Calculated properties

| formula | symmetry | system | functional | remark | result | experimental value |
|---|---|---|---|---|---|---|
| Co2RhSc4Zn | R-3m | Pt_Rh defect, 1-in-4 replacement | GGA-PBEsol | - | substitutional energy -0.55 eV | - |
| Ca2RuSi2 | C2/m | (010)-oriented surface, thickness t = 8.5 Å | r²SCAN | - | average nearest-neighbor distance 2.582 angstrom; vertical distance between the film's topmost and bottommost nuclei 6.800 angstrom; closest atom–atom distance 2.283 angstrom | - |
| CdHgS2 | P3m1 | (11-20) surface, 10.4 Å film | LDA | - | ionisation energy 5.82 eV | - |
| ordered Hf0.2Zr0.2Ti0.6N | I4mm | - | PET-OMAD-S (machine-learned potential) | - | E_form -1.91 eV/atom | - |
| Cu2InPt3 | Cmmm | - | PET-OMat-S (machine-learned potential) | - | cell volume per atom 15.1 Å^3/atom | - |
| Cu2O3Sr | Cmmm | Hf_Cu defect, 1-in-12 replacement | GGA-PBEsol | - | DOS within ~0.4 eV of EF 0.306 states/eV per atom | - |
| AcSe2Tl | R-3m | (11-20)-oriented surface, thickness t = 11.3 Å | sX-LDA | doubtful: it includes the strain energy of another functional's geometry | surface energy 0.68 J m⁻² | - |
| WB | C2/c | Pb substituting for W, 1 in 14 | r²SCAN | - | DOS within ~0.4 eV of EF 0.385 states/eV per atom | - |
| VW | Fd-3m | (110)-oriented surface, thickness t = 8.7 Å | HSE | - | calculated band gap 0.00 eV | - |
| thortveitite-type manganese pyroarsenate | - | - | HSE | not the ground state | a 6.760 angstrom; lattice parameter b 8.798 angstrom; lattice constant c 4.833 angstrom; calculated density 4.407 g/cm3; average nearest-neighbor distance 1.759 angstrom; conventional unit cell angle β 102.9 deg | a = 6.744, b = 8.755, c = 4.803 Å (295 K, powder diffraction, on the paper's own axes) |
| Au2RhY | P4/mmm | V_Au^0 defect, calculated in a cell of 32 atoms | HSEsol | - | DOS within ~0.4 eV of EF 0.124 states/eV per atom | - |
| CuMo2O8Y | P-1 | - | GGA-PBEsol | doubtful: the cell's symmetry or starting geometry may have kept it from a lower structure | strong-absorption onset (α = 10 μm⁻¹) 1.597 eV; reflectance at 589 nm 27.58 %; index of refraction n for 589 nm light 2.552; extinction coefficient at 589 nm 1.216 | - |
| As2Ga4NP | Pmm2 | Sb_N defect, 1-in-4 replacement | HSE | - | substitutional energy -0.50 eV | - |
| Ni5Si2 | Cccm | (010)-oriented surface, thickness t = 11.0 Å | HSE03 | - | calculated band gap 0.00 eV | - |
| HfSnPtS6 | P312 | sheet, 1 layer | optB88-vdW | - | calculated smallest direct gap 1.722 eV | - |
| S4Sc5Si | I4/m | - | GGA-PBEsol | - | C33 246.5 GPa; C44 43.56 GPa; largest normal-mode wavenumber at the simulation cell's Brillouin-zone center 396.7 cm^-1; ν (Hill average) 0.245; longitudinal sound speed in the polycrystalline material 7.175 km s⁻¹; polycrystalline transverse sound velocity 4.169 km s⁻¹ | - |
| Ga3Ge2La3Mn | P-62m | (10-10)-oriented surface, thickness t = 18.7 Å | GGA-PBEsol | not the ground state | net magnetization 0.29 Bohr magnetons per atom | - |
| IrLaSn | P31m | In_Sn defect, 1-in-9 replacement | PET-OMAD-S (machine-learned potential) | - | substitutional energy 0.45 eV | - |
| CuK2Se4V | Fddd | (100)-oriented surface, thickness t = 5.5 Å | r2SCAN+rVV10 | - | ionisation energy 4.04 eV | - |
| ordered Ga3.5Al0.5N3P | P3m1 | - | r²SCAN | - | a 3.325 angstrom; lattice constant c 22.08 angstrom | - |
| PtCuGa4 | P4/mmm | (101) surface, 6.7 Å film | r²SCAN | - | average nearest-neighbor distance 2.484 angstrom; vertical distance between the film's topmost and bottommost nuclei 5.029 angstrom; closest atom–atom distance 2.463 angstrom | - |
| Pd13Pt3 | Amm2 | Au_Pd defect (site 2 of 7), 1-in-26 replacement | GGA-PBEsol | - | DOS within ~0.4 eV of EF 1.627 states/eV per atom | - |
| CrI6TlV | P312 | (11-20)-oriented surface, thickness t = 14.2 Å | LDA | - | electron affinity (EA) 4.96 eV | - |
| HfMnO4 | P2/c | (010) surface, 5.1 Å film | r²SCAN | not the ground state | ionisation energy 7.38 eV | - |